Simulation summary

We ran GW (G₀W₀@PBE) on W3MoSe4S4 (Pm) and found that its computed energy gap is 1.16 eV.
When the (11-20) face of ZrTiNbN3 (P3m1) (thickness t = 9.3 Å) is calculated with DFT (PBEsol), the vacuum work function is 3.09 eV.
When Re substituting for W (next to 4 V and 4 W) in NbVW2 (P2/m) (25% Re) is calculated with r²SCAN+SOC, the density of states N(E) averaged over approximately EF ± 0.4 eV is 0.609 states/eV per atom.
When a neutral gallium-on-arsenic antisite (next to 4 Ga) in Ga4AlAs5 (Imm2) (relative to the pure elements, supercell of 30 atoms) is calculated with TPSS (remark: doubtful: it includes the strain energy of another functional's geometry), the formation enthalpy is 2.05 eV.
When the (100) surface of TiMoGe2Si2 (C2) (8.4 Å film) is calculated with DFT (PBEsol), the mean nearest-neighbour (NN) spacing is 2.544 Å, the vertical distance between the film's topmost and bottommost nuclei is 6.894 Å and the shortest interatomic distance is 2.511 Å.
We ran PET-MAD-S 1.6 (machine-learned potential) on the (010) face of GaAlN2 (Pmc2_1) (thickness t = 10.9 Å) and found that its surface energy per unit area is 1.90 J m⁻².
When a sheet of CrTaSe4 (Pmn2_1) (2 layers thick) is calculated with rev-vdW-DF2, the mean nearest-neighbour (NN) spacing is 2.519 Å, the vertical distance between the top and bottom atoms is 9.495 Å and the mean interlayer distance is 6.246 Å.
We ran revPBE on HfSn3Se2S6 (C2/m) and found that its CBM effective mass is 0.50 m_e.
We ran DFT (PBE) on the (110) surface of chalcopyrite CdSnAs2 (I-42d) (8.6 Å film) and found that its ionization energy is 4.91 eV.
When the (10-11) face of α-gallium oxide (R-3c) (thickness t = 4.2 Å) is calculated with DFT (PBE), the surface energy per unit area is 1.15 J m⁻².
When Sr (Fm-3m) is calculated with WC, the computed energy gap is 0.00 eV. In experiments on it, the band gap is 0 eV (a metal, no gap).
When the (010) surface of Ta4V (Fmmm) (9.2 Å film) is calculated with DFT (PBEsol), the density of states N(E) averaged over approximately EF ± 0.2 eV is 1.326 states/eV per atom.